Simulation summary

formula	symmetry	system	method	remark	result	experimental value
MnFePtNi	P4mm	-	LDA	-	net magnetization 1.8 Bohr magnetons per atom	-
zinc-blende CdTe	F-43m	+1.6% uniaxial strain along [001], other dimensions held	MACE-MPA-0 (machine-learned potential)	without LO-TO splitting	ω<sub>max</sub>(Γ) 122 1/cm	unstrained CdTe (F-43m): highest zone-centre phonon = 141 cm⁻¹ (Raman scattering)
GeSb2Se4	I-4m2	at 6 GPa	LDA	-	volume change -7.883 %	-
ZrHfO4	P4/mmm	-	HSE	-	calculated min. direct gap 5.019 eV	-